First-principles data

LDA predicts that RbN₂ in No. 139 ((100) plane strained biaxially by -1.5%) has a density of states within about 0.2 eV of the Fermi level of 0.524 states/eV per atom, a mean Fermi velocity of 4.101 10⁵ m/s, an energy relative to the unstrained cell of 1.496 meV/atom and a mean in-plane stress, positive in tension of -1.011 GPa. PBE predicts that CrTiCa₂O₆ in No. 123 has a density of states within about 0.2 eV of the Fermi level of 0.312 states/eV per atom, a spin polarisation near the Fermi level of 99.42 % and a largest spin moment on one atom of 1.826 μB. LDA gives a 2D form of WSSe (remark: doubtful) an ionization potential of 5.32 eV. WC predicts that a 2D form of SnNbS₄ has a density of states within about 0.2 eV of the Fermi level of 0.445 states/eV per atom. MACE-MPA-0+D3(BJ) (machine-learned potential) predicts that LiBiI4 in C2/m has an energy of formation of -1.05 eV per atom. PET-OMAD-S (machine-learned potential) predicts that In2PAs in P-4m2 (+1.2% shear strain between [110] and [001]) has an energy relative to the unstrained cell of 0.482 meV/atom and a shear stress of 0.466 GPa. SevenNet-l3i5 (machine-learned potential) predicts that eta-Hf3N2 in R-3m has a volume of 14.0 Å³ per atom. PBE gives GeY₂S₄ in No. 119 (+2.25% axial strain in the [001] direction) a volume of 24.2 Å³ per atom. PBE gives PdPt₃GeSi₃ in No. 6 ((010) plane strained biaxially by -3%) a density of states within about 0.2 eV of the Fermi level of 0.242 states/eV per atom, an energy relative to the unstrained cell of 18.15 meV/atom and a mean in-plane stress, positive in tension of -6.198 GPa. LDA (VWN) gives L10 CuNi a resistivity times mean free path, ρλ (along c) of 8.781 10⁻¹⁶ Ω m². PBE+U gives Ir₄Eu₃Ge₄ in No. 217 a lattice constant a of 7.746 Å. Measurements on it find a = 7.658 Å (diffraction). r2SCAN gives rock-salt SnTe in Fm-3m (remark: doubtful: it includes the strain energy of another functional's geometry) an energy of formation of -0.26 eV per atom. As measured, SnTe (Fm-3m) has a formation enthalpy of -61 kJ/mol (cubic). PBEsol predicts that Ga4Al2P5Sb in Cm (-1.6% biaxial strain in the (010) plane) has a lattice constant a of 20.11 Å, a lattice constant b of 3.970 Å, a lattice constant c of 6.699 Å, a density of 4.013 g/cm³, a mean distance to the nearest neighbour of 2.352 Å and a shortest distance from P to its first shell of neighbours of 2.306 Å. PBEsol predicts that YSc2N3 in P-3m1 (+0.5% biaxial strain in the (0001) plane) has a lattice constant a of 3.272 Å, a lattice constant c of 15.91 Å, a density of 4.970 g/cm³, a mean distance to the nearest neighbour of 2.293 Å, a shortest distance from Y to its first shell of neighbours of 2.371 Å and a longest distance from Y to its first shell of neighbours of 2.371 Å. rev-vdW-DF2 gives 1T-RhTe2 in P-3m1 a calculated band gap of 0.00 eV. Measurements on RhTe2 (Pa-3) find a band gap of 0 eV (a metal, no gap). PET-OMat-S (machine-learned potential) gives Ga₃Ag₃Ca₂ in No. 6 a shear modulus (Hill average) of 20.56 GPa and a Young's modulus (Hill average) of 54.29 GPa.